α-cristobalite SiO2 (P41212) by PBEsol → volume per atom 14.8 Å³/atom; vs experimental value: volume 14.40 Å³/atom (338 K, diffraction)
Sr2CaAsBr3 (P4/mmm) by r2SCAN → volume per atom 33.4 Å³/atom
W3Mo2 (Fmmm) by SevenNet-l3i5 (machine-learned potential) → volume per atom 16.1 Å³/atom
beta-Ga2O3 (C2/m) by PET-OMat-S (machine-learned potential) → volume per atom 11.0 Å³/atom; vs experimental value: volume 10.44 Å³/atom (273 K, diffraction)
Bi2Sb2S3Te3 (Cm) by rev-vdW-DF2 → volume per atom 29.2 Å³/atom
ordered W0.5Mo0.5S2 (Pmmn) by GFN1-xTB (tight binding) → volume per atom 17.3 Å³/atom
HfTi3N4 (Pm-3m) by SevenNet-l3i5 (machine-learned potential) → volume per atom 10.2 Å³/atom
YGaAl2O6 (R32) by PBE → volume per atom 10.0 Å³/atom
Ga2NP (Pmn21) by PBEsol → volume per atom 15.3 Å³/atom
tetragonal scheelite BiVO4 by r2SCAN → volume per atom 12.7 Å³/atom; vs experimental value: BiVO4 (Pbcn): volume 13.46 Å³/atom (diffraction)
TlSbPBr (R3m) by PBE → volume per atom 30.5 Å³/atom
A-type Lu2O3 (P-3m1) by SevenNet-l3i5 (machine-learned potential) → volume per atom 12.7 Å³/atom; vs experimental value: Lu2O3 (I213): volume 13.94 Å³/atom (diffraction)
SnGe2Si11C2 (Cm) by PBEsol → volume per atom 18.2 Å³/atom
1T-HfSe2 by SevenNet-l3i5+D3(BJ) (machine-learned potential) → volume per atom 24.5 Å³/atom
Pt3Hg (Pm-3m) by PBEsol → volume per atom 16.1 Å³/atom
Si by LDA → volume per atom 19.8 Å³/atom; vs experimental value: volume 20.02 Å³/atom (300 K, diffraction)
TaSnSe4 (C2/m) by PBE+D3(BJ) → volume per atom 23.4 Å³/atom
Co2NiSi6 (P-3m1) by r2SCAN+rVV10 → volume per atom 12.5 Å³/atom
B6As (R-3m) by PBEsol → volume per atom 9.2 Å³/atom
Pd2Au3Ag (C2/m) by PET-OMAD-S (machine-learned potential) → volume per atom 16.0 Å³/atom
3R-NbS2 (R3m) by rev-vdW-DF2 → volume per atom 19.2 Å³/atom
scheelite-type NaO4I (I41/a) by r2SCAN → volume per atom 13.9 Å³/atom; vs experimental value: volume 14.18 Å³/atom (diffraction)
KSn2AsBr2 (P-6m2) by PET-OMAD-S (machine-learned potential) → volume per atom 29.9 Å³/atom
Al6SbAs5 (P31m) by PET-OMat-S+D3(BJ) (machine-learned potential) → volume per atom 23.7 Å³/atom